Computed values

calcium tungsten oxide (P2/c, #13), Ca-site Mg (MgCa), 1 out of 4 / DFT (PBEsol) / calculated widest band gap in the vicinity of the Fermi level: 3.488 eV / calculated E_gap (HOMO-LUMO): 3.488 eV
cadmium diphosphide (Pna21, #33), P-site Al (AlP) (site 2 of 2), 1 out of 16 / DFT (r2SCAN) / lattice constant a: 10.01 Å / lattice constant b: 5.433 Å / unit-cell parameter c: 5.207 Å / doped-site bond distance d_avg, averaged over the 2 nearest neighbours: 2.291 Å / relative change in volume per atom: 0.673 %
In3PSb2(010) surface (Cm, #8), 6.7 Å slab / hybrid DFT (HSE06) / calculated band-gap energy: 0.75 eV
Nb6VAl (Pm-3, #200), vanadium-site Hf (Hf_V), 1 out of 4 / DFT (r2SCAN) / electronic density of states near the Fermi level (within about 0.4 eV): 1.004 states/eV per atom
W2RuNi2Si4(11-20) surface (P3m1, #156), 5.9 Å slab / r2SCAN+rVV10 / electronic density of states near the Fermi level (within about 0.2 eV): 0.614 states/eV per atom
La3N2S(11-20) surface (P-3m1, #164), 7.6 Å slab / DFT (r2SCAN) / mean nearest-neighbour distance: 2.424 Å / vertical distance between the film's topmost and bottommost nuclei: 6.355 Å / min. internuclear distance: 2.306 Å
ordered AlAs0.5Sb0.5 (Pmc21, #26) / rMS-RPBEl / calculated widest band gap in the vicinity of the Fermi level: 1.213 eV / calculated E_gap (HOMO-LUMO): 1.213 eV
In3Se4 (R-3m, #166), Se-site P (PSe) (3-fold site), 1 out of 16 / rVV10 / electronic density of states near the Fermi level (within about 0.4 eV): 0.171 states/eV per atom
trigonal potassium hexahydridosilicate / DFT (PBEsol) (remark: without LO-TO splitting) / top zone-centre optical mode: 1756 1/cm [experiment: K2SiH6 (Fm-3m): highest zone-centre phonon = 1739 cm⁻¹ (powder, Raman)]
BaRh2Zn2 (I4/mmm), Sr substituting for Ba, 1 in 5 / r2SCAN+SOC / electronic density of states near the Fermi level (within about 0.4 eV): 0.496 states/eV per atom
RhTaO4 (P2/c, #13) / hybrid DFT (HSE06) / calculated minimum direct band gap: 2.542 eV
CoCu2Al4, (100)-cut slab, around 12 Å in thickness, indices relative to the ordered structure's axes / HSEsol / electronic density of states near the Fermi level (within about 0.2 eV): 0.318 states/eV per atom
Ca3Pd2 (R-3, #148), Ca-site La (LaCa) (14-fold site), 1 out of 18 / DFT (r2SCAN) / substitution energy: -0.19 eV
BaCuCrTe3 (P21/m, #11), neutral vacant Ba site (VBa), 24-atom supercell / DFT (r2SCAN) / mean radial displacement of the defect's first coordination shell (positive outward): -0.018 Å / maximum atomic displacement in the host lattice: 0.085 Å
BaGa4Al3 (P4/mmm, #123) / PET-OMAD-S (machine-learned potential) / Hill-averaged shear modulus G_H: 27.61 GPa / aggregate Young's modulus Y (VRH): 71.13 GPa / C11: 86.67 GPa / C12: 40.83 GPa / C13: 34.51 GPa / C33: 111.8 GPa
AGS(010) surface (Pmn21, #31), 15.8 Å slab / r2SCAN+D3(BJ) / CBM depth below vacuum: 4.89 eV